Calculated properties

## As₃Sb (space group #6), -0.8% uniaxial strain along [001]
PBEsol+D3(BJ) results
volume: 22.4 Å3/atom

## Y₂GeO₅ (space group #15), -1.6% biaxial strain in the (001) plane
PBE results
unit-cell edge length a: 14.70 Å
lattice parameter b: 6.809 Å
lattice parameter c: 10.79 Å
theoretical density: 4.744 g/cm3
⟨d_NN⟩: 1.927 Å
shortest Ge–neighbor distance in the first coordination shell: 1.756 Å
observed: Y2GeO5 (C2/c): b = 6.829 Å (300 K, powder XRD, on the paper's own axes); unstrained Y2GeO5 (phase not stated): density 4.83 g/cm³

## BaHF (space group #216)
LDA results
remark: doubtful
reciprocal of the direction-averaged inverse hole effective mass: 4.738 m0

## PtNiGeSi (space group #6), at 5 GPa
optB88-vdW results
volume: 14.3 Å3/atom

## TiWAl4 (space group Amm2)
PBE results
volume: 15.7 Å3/atom

## FeSi-type RuSi (space group P213), -2.25% biaxial strain in the (001) plane
HSE06 results
remark: doubtful: the step to a band edge, which was taken from another method's bands, may not hold here
theoretical E_g: 0.51 eV
observed: unstrained RuSi (P213): band gap 0.26 eV (electrical transport)

## antifluorite Rb₂S, at 1.5 GPa
HSE06@PBE results
theoretical E_g: 3.04 eV

## HfReS₂Te₂ (space group #44)
PET-MAD-S 1.6 (machine-learned potential) results
minimum optical phonon frequency ω_min at the Γ point (imaginary modes negative): 44.45 cm-1

## HfTe₂ (space group #164)
HSE03 results
theoretical E_g: 0.00 eV

## Mg2CrSeO8 (space group Amm2)
PBEsol results
volume: 12.1 Å3/atom

## In2GaAlP4 (space group R3m), -1.2% uniaxial strain along [11-20]
PBE results
electron effective mass m*: 0.10 m0

## HfSnS₂Se₂ (space group #6)
vdW-DF results
volume: 27.5 Å3/atom

## L21 Ni₂CuSn
PBE results
volume: 13.5 Å3/atom
observed: volume 13.05 Å³/atom (diffraction)

## Al (space group Fm-3m)
SevenNet-l3i5 (machine-learned potential) results
bulk modulus B: 76 GPa
observed: bulk modulus 70 GPa (typical value)

## WRh3 (space group P63/mmc), +2% biaxial strain in the (0001) plane, other dimensions held
PBE results
⟨d_NN⟩: 2.718 Å
shortest W–neighbor distance in the first coordination shell: 2.718 Å
largest W–ligand distance in the first coordination shell: 2.807 Å

## YGa₃N₄ (space group #156)
PBEsol results
volume: 12.9 Å3/atom